Calculated properties

## WP, (100)-oriented slab, ~9 Å thick, outermost P replaced by Sb
GGA-PBE results
average distance from each atom to its closest neighbor: 2.531 angstrom
thickness between the outermost atoms: 9.036 angstrom
nearest-neighbour distance from a substitution site to the rest of the slab: 2.926 angstrom

## PdSeS in #29, (100) slab, 5.7 Å thick
GGA-PBEsol results
surface energy σ: 0.80 J m⁻²

## Fe₂LaSi₂ in #139, (101) slab, 15.0 Å thick
GGA-PBE results
remark: doubtful
density of states N(E) averaged over approximately EF ± 0.2 eV: 0.944 states/eV per atom

## ZrHf₂S₄Se₂ in #12, neutral Se(Hf), supercell size: 27 atoms
r2SCAN+D3(BJ) results
theoretical maximum gap around the Fermi energy: 1.271 eV
theoretical electronic gap between occupied and empty levels: 1.271 eV

## InCdNiLi in #216
GGA-PBE results
formation enthalpy: -0.20 eV/atom

## Ge2ScBi3Se4Te4 in Pmm2
GGA-PBE results
cell volume per atom: 31.2 Å³/atom

## LiBGeO4 in I-4, (100) surface, 11.4 Å film
HSE06@PBE results
conduction band minimum below the vacuum level: 3.40 eV

## Ge₂STe in #8
GGA-PBEsol results
a-axis length: 7.141 angstrom
b lattice parameter: 3.979 angstrom
length of lattice vector c: 13.09 angstrom

## TaHfC₂ in #123, (110) slab, 4.6 Å thick
GGA-PBE results
surface energy σ: 1.77 J m⁻²

## ScCl₃ in #148, atomically thin sheet, 2-layer
PBE+D3(BJ) results
cleaving energy: 0.19 J m⁻²

## Ga₄TeSe₂S in #156, neutral V(Ga) (site 4 of 4), supercell size: 32 atoms
PBE+D3(BJ) results
average outward displacement of the defect's nearest neighbors: -0.219 angstrom
maximum host-atom displacement Δr_max: 1.127 angstrom

## Al₂CoIr in #123
GGA-PBEsol results
density of states N(E) averaged over approximately EF ± 0.4 eV: 0.327 states/eV per atom
spin polarization near EF: 10.50 %
highest spin moment of any atom: 0.245 μ_B

## Sr₂TeS in #123
r2SCAN meta-GGA results
⟨ε∞⟩: 4.825
mean long-wavelength refractive index: 2.197

## GeSi₅ in #156
PET-OMAD-S (machine-learned potential) results
cell volume per atom: 20.4 Å³/atom

## CdZnO₂ in #123
r2SCAN meta-GGA results
remark: doubtful: the gap is so narrow that the bands may be crossed or inverted
theoretical band gap: 0.02 eV

## Cu3Bi2 in P-3m1, sheet, 1 layer
PBE+D3 results
WF: 4.26 eV

## WMoS2Te2 in P3m1, neutral Mo-on-W antisite, 24-atom cell
rev-vdW-DF2 results
average outward displacement of the defect's nearest neighbors: 0.000 angstrom
maximum host-atom displacement Δr_max: 0.012 angstrom

## PdCoGe in #129, (100) slab, 7.1 Å thick
r2SCAN meta-GGA results
remark: doubtful
WF: 4.63 eV

## CsHF₂, (100)-oriented slab, thickness ≈ 9 Å, indices referred to the ordered cell, Br substituted for the outermost F
GGA-PBEsol results
E_vac − E_VBM: 6.29 eV

## Mn3Ge in Pm-3m
GGA-PBEsol results
density of states N(E) averaged over approximately EF ± 0.2 eV: 1.109 states/eV per atom
mean Fermi speed: 1.899 10⁵ m/s
spin polarization near EF: 62.28 %
highest spin moment of any atom: 1.669 μ_B
lab value: Mn3Ge (P63/mmc): ordered moment 2.2 μB (for Mn, give or take 0.1, at 10 K, by polarised neutron diffraction, on a single crystal)

## Mg2ZnO3 in Immm, (001) surface, 9.1 Å film
GGA-PBE results
E_vac − E_VBM: 4.38 eV

## NbW in Cmme
SevenNet-l3i5 (machine-learned potential) results
formation enthalpy: -0.08 eV/atom

## beta-GaSe in #194, atomically thin sheet, 1-layer
HSE06@PBE results
theoretical smallest valence-to-conduction band gap at the same k-point: 2.937 eV
lab value: bulk GaSe (P63/mmc): smallest direct gap 1.97 eV (powder, diffuse reflectance)

## SnHfO₄ in #65, (100) slab, 13.4 Å thick
HSE06@PBE results
theoretical smallest valence-to-conduction band gap at the same k-point: 3.288 eV

## In₄CN₃ in #221
GGA-PBEsol results
a-axis length: 4.679 angstrom
mass density: 8.322 g/cc
average distance from each atom to its closest neighbor: 2.339 angstrom
mean nearest-neighbour (NN) distance of indium for a coordination number of 6: 2.339 angstrom

## W2MoO9 in Cmmm
HSE06@PBE results
theoretical band gap: 1.91 eV

## LiRbS in #129, (100) slab, 6.5 Å thick
HSE06@PBE results
E_vac − E_VBM: 4.65 eV

## SnCdTe2 in R-3m, (11-20) surface, 4.3 Å film
GGA-PBE results
conduction band minimum below the vacuum level: 4.03 eV

## roquesite (InCuS₂), (110) slab, 3.9 Å thick
GGA-PBEsol results
E_vac − E_VBM: 5.42 eV
lab value: InCuS2 (I-42d): ionisation energy 5.05 eV

## AlGaO₃ in #148, (0001) slab, 13.4 Å thick
GGA-PBE results
surface energy σ: 0.91 J m⁻²

## InYBa₂Se₅ in #36
HSE06 hybrid DFT results
theoretical band gap: 2.09 eV
lab value: band gap 2.31 eV (powder, diffuse reflectance)

## stishovite (SiO₂) in #136, (001) slab, 12.1 Å thick
GGA-PBE results
E_vac − E_VBM: 6.71 eV
lab value: SiO2 (amorphous): ionisation energy 9.4 eV